Crystal, Space group, System, Method, Remark, Result, expt.
barium boride, "Pm-3m, no. 221", -, optB88-vdW, -, volume per atom 11.1 Å³/atom, volume 11.11 Å³/atom (diffraction)
2H-WSe2, P63/mmc, -, revPBE+D3, -, volume per atom 19.1 Å³/atom, volume 20.15 Å³/atom (diffraction)
PtHg2, "P4/mmm, no. 123", -, r²SCAN+rVV10, -, E_f -0.10 eV per atom, "formation enthalpy -44.4 kJ/mol, or -0.1534 eV/atom (quoted)"
trigonal trimagnesium diantimonide, -, geometry optimized at the r²SCAN+rVV10 level, HSE06 with spin-orbit coupling, -, calculated energy band gap 0.49 eV, band gap 0.82 eV (0 K)
YAuGe, P63mc, -, r²SCAN+D3, -, E_f -0.94 eV per atom, -
KSb5S8, "Pc, no. 7", -, r²SCAN+rVV10, -, cohesive energy 3.31 eV per atom, -
BeTe, F-43m, -, RPBE, -, ε_∞ 7.30, "electronic permittivity 7 (zinc blende, 298 K, infrared reflection)"
tetragonal cerium orthovanadate, "I41/amd, no. 141", -, revPBE, -, E_f -2.87 eV per atom, -
barium sulphate, "Pnma, no. 62", -, r²SCAN0, -, volume per atom 14.3 Å³/atom, "volume 14.44 Å³/atom (293 K, diffraction)"
post-perovskite CaPtO3, -, -, vdW-DF-cx, -, polycrystalline shear modulus G 76.1 GPa; polycrystalline Young's modulus E 198 GPa; ν (polycrystalline) 0.299; elastic constant C11 354 GPa; elastic constant C12 99.2 GPa; elastic constant C13 68.8 GPa, -
La5Ge3, P63/mcm, -, BLYP, -, E_f -0.68 eV per atom, -
antifluorite Li2Te, Fm-3m, -, SCAN, -, a-axis length 6.516 Å, a = 6.517 Å
defect chalcopyrite zinc indium telluride, -, -, RPBE, -, calculated minimum direct band gap 0.89 eV, smallest direct gap 1.87 eV (reflectivity)
CuSO4·5H2O, P-1, on the r2SCAN+rVV10 structure, r²SCAN with its own U and V, -, spin magnetic moment μ_S on the copper atom 0.83 Bohr magnetons, -
cubic yttrium(III) oxide, -, at the r²SCAN equilibrium geometry, DD-RSH-CAM with spin-orbit coupling, -, calculated energy band gap 7.05 eV, band gap 5.6 eV (approximate)
xenotime erbium orthophosphate, -, -, r²SCANh, without LO-TO splitting, top zone-centre optical mode 1083 cm⁻¹, "highest zone-centre phonon 1060 cm⁻¹ (single crystal, 295 K, polarised Raman scattering)"